Crystal & Space group & System & Functional & Remark & Result & expt. \\
\hline
Ba$_2$U$_2$O$_7$ & Imma & - & HSE06 hybrid DFT & - & calculated E$_{gap}$ 3.50 eV & - \\
Al$_{10}$Ge$_2$O$_{19}$ & Cmc2$_1$ & (041) surface & r2SCAN meta-GGA & may be polar & specific surface energy 1.59 J/m^2 & - \\
LaZn$_3$In & I4mm & - & r2SCAN+rVV10 & - & area-averaged γ of the equilibrium crystal shape (ECS) 1.20 J/m^2; fractional area of the dominant set of symmetry-equivalent faces on the Wulff polyhedron 41 %; flatness of the equilibrium crystal shape 1.055; crystal elongation from the Wulff construction 1; sphericity of the Wulff shape 0.96; E$_{form}$ (5 nm NP) -0.222 eV/atom & - \\
6R-CaGe$_2$ & - & - & r2SCAN+rVV10 & - & cell volume per atom 23.1 A^3/atom & - \\
PrInTe$_2$ & R$\bar{3}$m & - & r2SCAN+rVV10 & - & cell volume per atom 35.3 A^3/atom & - \\
ZrIrAl & P-62m & (11-20) surface & r2SCAN meta-GGA & - & specific surface energy 1.98 J/m^2 & - \\
TaBeB & P63/mmc & - & r2SCAN meta-GGA & - & cell volume per atom 9.9 A^3/atom & - \\
Ta2CoAl3 & R-3m & - & r2SCAN meta-GGA & - & bulk modulus B 180 GPa & - \\
Mg$_2$IrCu$_3$ & R$\bar{3}$m & (11$\bar{2}$3) surface & DFT (PBEsol) & - & specific surface energy 1.64 J/m^2 & - \\
Ni3In & P63/mmc & - & DFT (PBEsol) & - & E$_f$ -0.09 eV/atom & formation enthalpy -46.93 kJ/mol (298.15 K, experimental value quoted from Schmid) \\
Li$_2$CdSnSe$_4$ & I$\bar{4}$2m & - & r2SCAN+rVV10 & - & ρ 4.54 g/cm3; decomposition energy ΔE$_d$ (compound minus competing phases) -18 meV per atom; atomisation energy per atom 3.27 eV/atom & Li2CdSnSe4 (orthorhombic): density 4.511 g/cm³ (calculated from X-ray cell) \\
delafossite CuRhO$_2$ & - & (01$\bar{1}$2) surface & r2SCAN meta-GGA & - & E$_{ads}$(H$_2$O) on a metal or metalloid ion -1.09 eV; E$_{ads}$(NH$_3$) on a metal or metalloid ion -1.54 eV; relative energy of adsorption ΔE$_{ad}$(H$_2$O) − ΔE$_{ad}$(NH$_3$) at a surface metal or metalloid ion 0.45 eV & - \\